First-principles data

We ran r2SCAN on KGeAsCl2 (P-6m2, hexagonal) (external pressure of 1.5 GPa) and found that its atomic volume is 27.4 Å^3/atom.

We ran rev-vdW-DF2 on CuGe2SnO5 (P3m1) (+0.75% uniaxial strain along [1-100]) and found that its atomic volume is 14.8 Å^3/atom.

We ran revPBE on Sn3SiO8 (Cmmm) and found that its atomic volume is 11.5 Å^3/atom.

We ran PBEsol on CaMnF4 (I4/mcm, tetragonal) and found that its atomic volume is 12.6 Å^3/atom.

We ran PBE on TmNiGa4 (Cmcm, orthorhombic) and found that its atomic volume is 17.0 Å^3/atom.

When Te2SO9 (Cmmm, orthorhombic) (external pressure of 16 GPa) is calculated with PBE, the atomic volume is 12.1 Å^3/atom.

When defect chalcopyrite CdGa2Se4 (I-4, tetragonal) (under biaxial strain of +2% in the (110) plane) is calculated with r2SCAN, the atomic volume is 26.8 Å^3/atom. As measured, unstrained CdGa2Se4 (I-4) has a volume of 25.28 Å³/atom (diffraction).

When SiGe (P2_1/m, monoclinic) (under biaxial strain of -1.2% in the (001) plane) is calculated with PBE, the atomic volume is 21.7 Å^3/atom.

When CdZnSSe (Cm, monoclinic) (under biaxial strain of -1.5% in the (010) plane) is calculated with PBE, the atomic volume is 24.4 Å^3/atom.

We ran LDA on wurtzite AlN and found that its atomic volume is 10.3 Å^3/atom. In experiments on it, the volume is 10.43 Å³/atom (diffraction).

We ran LDA on AlBAsSb (R3m, rhombohedral) and found that its atomic volume is 18.7 Å^3/atom.

When WMoTe4 (P-6m2, hexagonal) (+1.6% strain applied along the [1-100] axis) is calculated with r2SCAN+rVV10, the atomic volume is 25.9 Å^3/atom.

When In3GaN4 (Pm, monoclinic) (under biaxial strain of +1% in the (001) plane) is calculated with PBEsol+D3(BJ), the atomic volume is 14.5 Å^3/atom.

We ran PET-OMat-S+D3(BJ) (machine-learned potential) on WSTe (P-6m2, hexagonal) (+1% strain applied along the [1-100] axis) and found that its atomic volume is 20.8 Å^3/atom.

When Pu2C3-type La2C3 (under biaxial strain of -1.6% in the (001) plane) is calculated with PBE, the atomic volume is 16.8 Å^3/atom. Experimentally, unstrained La2C3 (I-43d) has a volume of 17.14 Å³/atom (diffraction).

We ran r2SCAN on rocksalt MgO and found that its atomic volume is 9.3 Å^3/atom. As measured, MgO (Fm-3m) has a volume of 9.33 Å³/atom (diffraction).

When HfZrSe2Te2 (P2/m) (+1.2% uniaxial strain along [001]) is calculated with r2SCAN+D3(BJ), the atomic volume is 28.6 Å^3/atom.

We ran PBE+U on V2OF5 (P3_2, trigonal) and found that its atomic volume is 13.8 Å^3/atom.

We ran PBE+D3(BJ) on In4PN3 (P-43m) and found that its atomic volume is 18.2 Å^3/atom.

When HfGeO4 (I4_1/a, tetragonal) is calculated with PET-OMat-S (machine-learned potential), the atomic volume is 10.5 Å^3/atom. As measured, it has a volume of 10.34 Å³/atom (diffraction).

When CdSnSeTe (Ima2, orthorhombic) is calculated with r2SCAN, the atomic volume is 29.3 Å^3/atom.

We ran PBE on fcc Au and found that its atomic volume is 17.9 Å^3/atom. When it is measured, the volume is 16.88 Å³/atom (293 K, diffraction).

We ran PET-OMat-S (machine-learned potential) on Ge2SiN4 (Pm) and found that its atomic volume is 12.0 Å^3/atom.

We ran PBE on Hg2Zn3SeTe4 (Imm2) (-3% biaxial strain in the (001) plane) and found that its atomic volume is 30.6 Å^3/atom.

We ran CHGNet 0.3.0 (machine-learned potential) on TaW3C2 (P6_3/mmc, hexagonal) (external pressure of 4 GPa) and found that its atomic volume is 12.7 Å^3/atom.

We ran r2SCAN on GeSiC2 (P3m1) and found that its atomic volume is 11.2 Å^3/atom.

When NbC (F-43m, cubic) is calculated with PBEsol, the atomic volume is 13.8 Å^3/atom. Measurements on NbC (Fm-3m) find a volume of 11.16 Å³/atom (diffraction).

When LaYLu2O6 (P4/mmm, tetragonal) is calculated with RPBE, the atomic volume is 15.2 Å^3/atom.

We ran PBE on Pd2Ni2SiGe3 (Pm, monoclinic) (under biaxial strain of +2.4% in the (001) plane) and found that its atomic volume is 15.1 Å^3/atom.

When TaVSe5 (I4mm, tetragonal) is calculated with PBE, the atomic volume is 37.8 Å^3/atom.

We ran PBEsol on CoNiSi (Amm2, orthorhombic) and found that its atomic volume is 10.9 Å^3/atom.

When CaLa2S4 (I-42d, tetragonal) (under biaxial strain of +2% in the (001) plane) is calculated with r2SCAN, the atomic volume is 24.2 Å^3/atom.